RbAuSe (Cmcm, #63) | r2SCAN+rVV10 | mean Bader charge on rubidium atoms: 0.81 e | mean Bader charge on gold atoms: -0.17 e | mean Bader charge on selenium atoms: -0.64 e
In2TeSe2 (C2/m) | r2SCAN+rVV10 | hole eff. mass (b direction): 0.16 m_e | effective hole mass along the ab-plane normal: 1.6 m_e | mh* (∥ a): 9.8 m_e
Sc2CoSn2 (I4_1/amd, #141) | DFT (r2SCAN) | volume magnetization μ0M: 0.11 T | spin polarization ratio at the Fermi level: 91 %
Li3Co(BO3)2 (P-1, #2) | r2SCAN+U | per-atom electron population of the occupied Co(3d) states: 6.8 | centroid of the occupied Co 3d PDOS (E_VBM = 0): -4.48 eV | per-atom electron population of the occupied B(2p) states: 1.0 | centroid of the occupied B 2p PDOS (E_VBM = 0): -4.20 eV | per-atom electron population of the occupied O(2p) states: 5.1 | centroid of the occupied O 2p PDOS (E_VBM = 0): -2.64 eV
MnFeSbO6 (P4_2nm, #102) | r2SCAN+U | shortest Mn–O distance: 1.91 angstrom | shortest Sb–O distance: 1.98 angstrom | shortest Fe–O distance: 1.99 angstrom
CaHf4N6 (Cmcm, #63) | DFT (r2SCAN) | mean Bader charge on calcium atoms: 1.50 e | mean Bader charge on hafnium atoms: 2.36 e | mean Bader charge on nitrogen atoms: -1.82 e
PaCo3P (I4mm) | DFT (r2SCAN) | interband ε2 at 3 eV: 21 | interband ε2 at 5 eV: 7.2
Cs6InP3 (P2_1/m, #11) | r2SCAN+rVV10 | centroid of the occupied P 3p PDOS (E_VBM = 0): -0.71 eV
TlCaZnBr5 (C2/c, #15) | r2SCAN+rVV10 | cell volume per atom: 32.8 Å^3/atom
Rb2ReBr2Cl4 (I4/mmm, #139) | hybrid DFT (HSE06) | calculated Eg^dir: 3.03 eV
La2CrO6 (C2/c) | GW (G0W0@r2SCAN) | calculated electronic band gap: 3.92 eV; vs measured: band gap 2.39 eV (powder, diffuse reflectance absorption edge)
Pb2In2Si2O9 (Pna2_1, #33) | r2SCAN shifted to the HSE06 gap | RI (long-wavelength limit): 1.92 | optical permittivity ε_opt: 3.69 | n at 589 nm: 1.96 | Δn (long-wavelength limit): 0.027 | birefringence at a wavelength of 589 nm: 0.028 | Abbe no.: 31